According to PBE+rVV10L, an isolated sheet of Pb3S8Zr (remark: doubtful: the gap is so narrow that the bands may be crossed or inverted) has a computed minimum vertical band gap of 0.474 eV.

According to PBE+D3(BJ), B3GaP4 (space group P-43m) has a computed minimum vertical band gap of 0.268 eV.

At the PBE0@PBE level, CGe2O6 (space group C222) (in the unit cell of Si2CO6) shows a computed minimum vertical band gap of 6.948 eV.

According to PBE+D3(BJ), Na2In2O3Se (space group Imm2) has a computed minimum vertical band gap of 0.503 eV.

At the GW (G0W0 from PBE) level, O7ScSi2Y (space group C2) ([010]–[100] shear strain: +3.6%) shows a computed minimum vertical band gap of 7.596 eV.

At the LDA level, AlAs2Ga2P (space group P3m1) (+1% equibiaxial strain in (0001)) shows a computed minimum vertical band gap of 0.524 eV.

At the TASK level, Li3O4V (space group Pmn2_1) (pressure: 12 GPa) shows a computed minimum vertical band gap of 3.986 eV. When Li3O4V (Pmn21) at ambient pressure is measured, the optical gap is 3.87 eV (single crystal, UV-visible transmission edge).

At the GLLB-SC level, O3SrZr (space group Imma) ([010]–[001] shear strain: +3.6%) shows a computed minimum vertical band gap of 6.783 eV.

At the HSE06@PBE level, ordered AlP0.5As0.5 (space group P3m1) (-1.6% [0001] uniaxial strain) shows a computed minimum vertical band gap of 2.597 eV.

According to WC, NaNbO3 (space group R3m) (-1.5% equibiaxial strain in (0001)) has a computed minimum vertical band gap of 3.309 eV. Experimentally, unstrained NaNbO3 (Pbcm) has a smallest direct gap of 4.45 eV (295 K, spectroscopic ellipsometry).

According to GW (G0W0 from PBE), α-cristobalite-like CO2 (space group P41212) has a computed minimum vertical band gap of 9.823 eV.

According to LAK, 2H-Se2W (+3% [11-20] uniaxial strain) has a computed minimum vertical band gap of 1.606 eV. When unstrained Se2W (2H, P63/mmc) is measured, the smallest direct gap is 1.73 eV.

According to LDA, ordered HfS0.5Se1.5 (space group P-3m1) (P-3m1 ordering, 12% unlike pairs) has a computed minimum vertical band gap of 1.127 eV. Experimentally, HfS0.5Se1.5 (alloy, P-3m1) has a band gap of 1.35 eV (300 K, optical absorption edge).

At the GW (G0W0 from PBE) level, ordered Ge0.5Si0.5O2 (space group Cmmm) (in the unit cell of SnSiO4) shows a computed minimum vertical band gap of 2.905 eV.

At the HSE03 level, paraelectric LiNbO3 shows a computed minimum vertical band gap of 3.606 eV. Experimentally, LiNbO3 (R3c) has a smallest direct gap of 3.8 eV (single crystal, optical absorption).

According to HSE06@PBE, SiC (space group P-6m2) (+3.6% biaxial strain in the (0001) plane, other dimensions held) has a computed minimum vertical band gap of 2.312 eV. Experiment gives unstrained SiC (3C, F-43m) a smallest direct gap of 6.0 eV (298 K).